DFT results

Compound, Space group, System, expt., Method, Remark, V/N [Å^3/atom]
LiCs₂SbI₆, Fm3̄m, under 6 GPa pressure, -, r²SCAN, -, 35
sodium zinc tin oxide (Na₂ZnSnO₄), C222₁, -, -, MACE-MPA-0+D3(BJ) (machine-learned potential), -, 15
MoWSe₂Te₂, P3m1, uniaxial [11̄00] strain of +0.8%, -, rev-vdW-DF2, -, 23
Fe₂MnNi₅ intermetallic, Pmmm, -, -, PBE, -, 11
manganese molybdenum oxide (MnMoO₄), Cmmm, -, MnMoO4 (C2/m): volume = 14.23 Å³/atom (diffraction), PET-OMat-S (machine-learned potential), doubtful: it relaxed to a cell whose proportions differ from the given one's by over 8%, 11
CuC6, P6/mmm, -, -, PBE, -, 9
barium titanium oxide (BaTi₃O₆), P4/mmm, -, -, MACE-MPA-0 (machine-learned potential), -, 12
CsNaF2, P4/mmm, -, -, PBE+D3, -, 22
Sn₄CGe₃, Amm2, -, -, PBE, -, 27
CaCu5-type Cu₅La, -, -, -, vdW-DF2, -, 17
WSSe, P3̄m1, uniaxial [11̄00] strain of -1.2%, -, PBE+D3(BJ), -, 18
yttrium oxide (Y₂O₃), R3̄c, (0001) in-plane biaxial strain of -1.5%, "unstrained Y2O3 (Ia-3): volume = 14.90 Å³/atom (295 K, diffraction)", PET-OMAD-S (machine-learned potential), -, 14